## orthorhombic CaIr₂B₂ in No. 70
PBEsol results
electronic density of states near the Fermi level (within about 0.2 eV): 0.162 states/eV per atom

## Ta2Al3Sn in Fmmm
OFR2 results
formation energy per atom: 0.0 eV per atom

## NbNiCu2 in Pmmn
r2SCAN results
V/N: 13 Å³/atom

## tetragonal RhCo₅ in No. 123
AM05 results
remark: doubtful: it includes the strain energy of another functional's geometry
formation energy per atom: 0.1 eV per atom

## tetragonal Ti₂Pt₂Ni₂InAl in No. 115
SevenNet-0 (machine-learned potential) results
V/N: 15 Å³/atom

## rhombohedral GaSbAs₂ in No. 166, same cell size and shape as GaAlAs₂
PET-MAD-S 1.6 (machine-learned potential) results
remark: without LO-TO splitting
ω_max(Γ): 213 cm⁻¹

## monoclinic SiO₂ in No. 14, (001) biaxial strain, ε = -1.6%
PET-OMAD-S (machine-learned potential) results
V/N: 15 Å³/atom
measured: unstrained SiO2 (P3121): volume 12.62 Å³/atom (diffraction)

## Co8B3C in P422
HSE06 results
remark: doubtful: it relaxed to a cell whose proportions differ from the given one's by over 8%
lowest ω_opt(Γ) (< 0 if imaginary): -642.9 cm⁻¹

## Zr5Zn in P-62m, +1.5% shear strain between [1-100] and [11-20]
r2SCAN results
remark: without LO-TO splitting
ω_max(Γ): 198 cm⁻¹

## tetragonal Ni₂AuCd in No. 123
PBEsol results
lowest ω_opt(Γ) (< 0 if imaginary): 83.68 cm⁻¹

## tetragonal Cu₂Ag₂SnSb in No. 99
r2SCAN results
V/N: 18 Å³/atom

## rhombohedral Ga₃Al₄P₆As in No. 160
PBEsol results
orientationally averaged effective hole mass (harmonic average): 0.270 m0
G_VRH: 47.33 GPa
Young's modulus (Voigt–Reuss–Hill average): 119.5 GPa
elastic stiffness c11: 156.0 GPa
elastic stiffness c12: 52.60 GPa

## monoclinic W₄Se₃STe₄ in No. 8
rVV10 results
orientationally averaged effective hole mass (harmonic average): 1.243 m0
G_VRH: 25.54 GPa
Young's modulus (Voigt–Reuss–Hill average): 63.89 GPa
frequency of the highest optical mode at Γ in the computed cell: 341.9 cm⁻¹
mixing energy relative to WSeTe and WSTe in the Pm structure: 2.345 meV atom⁻¹
ν_H: 0.251

## α-AgGaO₂ in No. 166, uniaxial ε_[0001] = -3%, ε_⊥ = 0
PET-MAD-S 1.6 (machine-learned potential) results
ΔE vs. the undeformed cell: 14.83 meV atom⁻¹
uniaxial stress (+ tensile, − compressive): -13.73 GPa

## L12 TiPt₃ in No. 221, 4 GPa
PBEsol+DMFT results
largest paramagnetic-state d-shell local moment at long times: 0.109 Bohr magnetons
maximum instantaneous local moment of a d shell: 1.554 Bohr magnetons
mass enhancement m*/m: 1.077

## cubic Al₂VAsO₈ in No. 216
PBEsol results
orientationally averaged electronic relative permittivity ε_r,∞: 3.923
directionally averaged long-wavelength refractive index: 1.981
optical anisotropy Δn (n_e − n_o): 0.000